Within r2SCAN+U, CuKCl₃ (P4₂/mbc) is found to have a calculated Eg (direct) of 0.70 eV. CuBiBaF₇ (P2₁/c) was studied in DFT (r2SCAN), where its calculated Eg (direct) equals 2.36 eV. Within hybrid DFT (HSE06), Sc₃Be₂O₂N₃ (Cmc2₁) is found to have a calculated Eg (direct) of 1.47 eV. Within hybrid DFT (HSE06), Sn₂Hg₃Cs₂ (I2₁3) is found to have a calculated Eg (direct) of 0.34 eV and a calculated band gap in the presence of spin-orbit coupling of 0.44 eV. Within hybrid DFT (HSE06), SnCaN₂ (R-3m) is found to have a calculated Eg (direct) of 2.83 eV. Measurements on SnCaN2 (R-3m) find a band gap of 2.3 eV (UV-vis diffuse reflectance). Within hybrid DFT (HSE06), RuFeSr₂O₆ (C2/m) is found to have a calculated Eg (direct) of 2.37 eV. Within DFT (r2SCAN), NbHfBa₂Te₆ (P2₁) is found to have a calculated Eg (direct) of 0.42 eV. CuMn₂LiAs₂ (P4/nmm) was studied in DFT (r2SCAN), where its calculated Eg (direct) equals 0.59 eV. GaCo₂BiO₅ (P2₁/c) was studied in r2SCAN+U+rVV10, where its calculated Eg (direct) equals 2.32 eV. Within hybrid DFT (HSE06), Cs3LiSr6Si16 (I-42d) is found to have a calculated Eg (direct) of 1.76 eV and a calculated band gap in the presence of spin-orbit coupling of 1.74 eV. NbRhO₄ (P2₁) was studied in hybrid DFT (HSE06), where its calculated Eg (direct) equals 2.31 eV and its calculated band gap in the presence of spin-orbit coupling equals 2.15 eV. orthorhombic SiS₂ was studied in hybrid DFT (HSE06), where its calculated Eg (direct) equals 4.36 eV.